Computed values

Formula; Space group; Case; Method; Remark; Result; experiment
orthorhombic PbGeSi3; Imm2; -; PBEsol; -; near-Fermi-level density of states (DOS, window half-width ≈ 0.4 eV) 0.072 states/eV per atom; -
tetragonal MoCoNi2Si5(100); I-4m2; d_slab = 7.5 Å; LDA; -; theoretical bandgap 0.0 eV; -
tetragonal MnFe2Al; I4/mmm; -; HSE06; -; "theoretical widest band gap in the vicinity of the Fermi level 0.267 eV; theoretical electronic gap between occupied and empty levels 0.267 eV; largest on-site spin moment 3.193 μ_B"; -
orthorhombic TiCoAl(001); Cmcm; d_slab = 6.0 Å; HSE12s; -; near-Fermi-level density of states (DOS, window half-width ≈ 0.2 eV) 0.445 states/eV per atom; -
rhombohedral CaHf4S8; R-3m; neutral S vacancy defect (3-fold site), 26-site supercell, all Δμ = 0 relative to the elemental phases; r2SCAN; -; formation energy E_f 4.5 eV; -
TiTaC2; R-3m; -; r2SCAN; -; near-Fermi-level density of states (DOS, window half-width ≈ 0.4 eV) 0.259 states/eV per atom; -
Y7Ni2TeSe; Imm2; -; r2SCAN; -; mean atomic volume 26 Å³/atom; -
cubic Hf2Rh6C; Fm-3m; -; PBEsol; -; mean atomic volume 14 Å³/atom; -
monoclinic CdSnO2; P2_1/m; -; DD-r²SCANH; -; "theoretical widest band gap in the vicinity of the Fermi level 1.980 eV; theoretical electronic gap between occupied and empty levels 1.980 eV"; -
Pt2Se3Te; C2/m; -; r²SCAN+rVV10; -; mean atomic volume 22 Å³/atom; -
tetragonal Fe8Zn; I4/mmm; neutral B interstitial defect, 27 atoms/cell; PBEsol; -; largest displacement of a host atom 0.451 angstrom; -
orthorhombic Al2BP3(100); Imm2; d_slab = 7.2 Å; LDA; -; electron affinity 4.9 eV; -
MoP; -; (110)-cut slab, ≈8 Å thick, P → As substitution at the outermost P sites; LDA; -; electron work function 4.7 eV; -
Ca6SnSiNF; F-43m; -; r2SCAN; -; "directional harmonic mean hole mass ⟨1/mh*⟩⁻¹ 0.104 mₑ; median ħω of optical transitions 2.441 eV"; -
trigonal Ga3PSb2; P3m1; -; PBEsol; -; "lattice constant a 4.168 angstrom; lattice constant c 10.23 angstrom; mass density 5.219 g/cm3; average distance from each atom to its closest neighbor 2.497 angstrom; shortest interatomic distance 2.354 angstrom"; -
monoclinic Rb2BaCd2SeS3; Cm; -; TPSSh; -; theoretical bandgap 2.4 eV; -
orthorhombic GaAl4PSb4(100); Imm2; d_slab = 8.5 Å; HISS; -; electron affinity 4.0 eV; -
tetragonal Cs2InF5; P4/mmm; substitutional Rb on the Cs site, 1 out of 8; r2SCAN; -; ΔE_sub 0.2 eV; -
triclinic Ba8SiGeBr8; P-1; -; PBEsol; -; mean atomic volume 42 Å³/atom; -
tetragonal Ag9Ga2Sn; P4/mmm; substitutional Cd on the Ag site (site 2 of 4), 1 out of 18; r2SCAN; doubtful; ΔE_sub 0.0 eV; -
orthorhombic Hf5ZrGa2O2; Amm2; -; HSEsol+SOC; -; theoretical bandgap 0.0 eV; -
orthorhombic U2CrN3; Immm; -; PBEsol; -; "lattice constant a 3.242 angstrom; cell parameter along the b axis 3.678 angstrom; lattice constant c 12.14 angstrom"; a = 3.308 Å (X-ray powder diffraction, on the paper's own axes)
orthorhombic LaScNi10; Pmmm; neutral Ni vacancy defect (site 5 of 5), 24 atoms/cell; WC; -; "near-Fermi-level density of states (DOS, window half-width ≈ 0.4 eV) 1.272 states/eV per atom; spin polarization near the Fermi level -26.76 %; total spin moment per cell 4.806 μ_B; largest on-site spin moment 0.370 μ_B"; -
Bi6TeO12; R-3; -; DD-RSH-CAM; -; "theoretical widest band gap in the vicinity of the Fermi level 4.506 eV; theoretical electronic gap between occupied and empty levels 4.506 eV"; -